First-principles data

[SCAN] Au2Cu (space group I4/mmm): volume = 15.2 Å³ per atom
[r²SCAN] CuAuCdGeS3Te (space group P1), at 2 GPa: volume = 22.3 Å³ per atom
[r²SCAN] ZnTe (space group F-43m), +2.4% uniaxial strain along [001]: volume = 28.8 Å³ per atom; vs measured: unstrained ZnTe (F-43m): volume 28.08 Å³/atom (diffraction)
[PBEsol] cubic AgPdLuMg (space group F-43m): volume = 18.7 Å³ per atom
[r²SCAN] tetragonal ordered Ca0.8Ba0.2Te (space group I4/mmm): volume = 35.1 Å³ per atom
[HSE06] rutile MoO2: volume = 11.3 Å³ per atom; vs measured: volume 11.02 Å³/atom (diffraction)
[r²SCAN] trigonal Zn2MgSeTe2 (space group P3m1): volume = 28.0 Å³ per atom
[rev-vdW-DF2] B20 AlPt (space group P2_13): volume = 14.7 Å³ per atom
[HISS] LuScAu2O6 (space group P2/m), +1.5% biaxial strain in the (100) plane: volume = 13.5 Å³ per atom
[r²SCAN+D4] trigonal Ga2InN2As (space group P3m1), at 15 GPa: volume = 14.5 Å³ per atom
[rigid-ion Morse (force field)] rhombohedral CaMgO2 (space group R-3m), -0.8% biaxial strain parallel to (0001): volume = 11.4 Å³ per atom
[r²SCAN] In2Ga2AlAs4P (space group Cm): volume = 24.4 Å³ per atom
[PBEsol] tetragonal AuRaSeF (space group P4/nmm), -1% biaxial strain parallel to (110): volume = 22.4 Å³ per atom
[PBEsol] BeCd2ZnS4 (space group R3m): volume = 20.5 Å³ per atom
[AM05] trigonal Sn3Ge8Si (space group P3m1): volume = 25.7 Å³ per atom
[SevenNet-l3i5 (machine-learned potential)] cubic InHgCl (space group F-43m): volume = 34.7 Å³ per atom
[r²SCAN] trigonal WZr5C3 (space group P3m1): volume = 16.4 Å³ per atom
[r²SCAN] cubic ordered Ba0.25Sr0.75Cl2 (space group Pm-3m): volume = 29.6 Å³ per atom
[HSE06] tetragonal CdCuAgSiTe4 (space group I-4): volume = 29.9 Å³ per atom
[PET-MAD-S 1.6 (machine-learned potential)] triclinic Na2AsPS4 (space group P1), under uniaxial strain of +2% in the [001] direction: volume = 23.6 Å³ per atom
[PBEsol] Zr3CuZn2 (space group P4/mmm): volume = 17.5 Å³ per atom
[HSE12] CdZn2S3 (space group Cc): volume = 21.6 Å³ per atom
[SevenNet-l3i5 (machine-learned potential)] rhombohedral ordered In0.6Ga0.4As (space group R3m), +1.5% biaxial strain parallel to (0001): volume = 27.9 Å³ per atom
[PBEsol] rhombohedral GaPd2Sr (space group R-3m): volume = 21.4 Å³ per atom
[rigid-ion Morse (force field)] h-MgO, at 2 GPa: volume = 11.1 Å³ per atom; vs measured: MgO (Fm-3m) at ambient pressure: volume 9.33 Å³/atom (298 K, diffraction)
[r²SCAN] AgCuF6 (space group P312): volume = 11.8 Å³ per atom
[r²SCAN] MgZnO2 (space group I41/amd), at 7.5 GPa: volume = 9.2 Å³ per atom
[PBEsol] ZrVSn (space group P4/nmm): volume = 19.0 Å³ per atom
[r²SCAN+D3(BJ)] rhombohedral GaTa2C (space group R-3m): volume = 14.2 Å³ per atom
[PET-MAD-S 1.6 (machine-learned potential)] rhombohedral Ag6SrF8 (space group R-3), under uniaxial strain of -1.5% in the [1-100] direction: volume = 15.6 Å³ per atom
[r²SCAN+D3(BJ)-ATM] monoclinic NbLaCa2O6 (space group C2/m): volume = 14.2 Å³ per atom
[PET-OMat-S (machine-learned potential)] orthorhombic AlB3As2P2 (space group Fmm2): volume = 15.0 Å³ per atom